Ba2Fe2OSe2F2 (I4/mmm) by CHGNet 0.3.0 (machine-learned potential) -> mean atomic volume 20.1 Å³ per atom; vs observed: volume = 19.08 Å³/atom (293 K, diffraction)